Compound & Symmetry & System & Method & Remark & Result & lab value \\
\hline
Sr2CoWO6 & P-1 & - & r2SCAN+U & without LO-TO splitting & ω$_{max}$(Γ) 842 cm⁻¹ & Sr2CoWO6 (I4/m): highest zone-centre phonon = 850 cm⁻¹ (powder, 295 K, unpolarised Raman scattering) \\
double perovskite TaInCa$_{2}$O$_{6}$ & - & for T = 600 K & r2SCAN & - & median free path ℓ of the phonons that carry heat 16 nm; median group speed of heat-conducting phonon modes 3.2 km s⁻¹; τ$_{median}$ of heat-conducting phonons 4.1 ps & - \\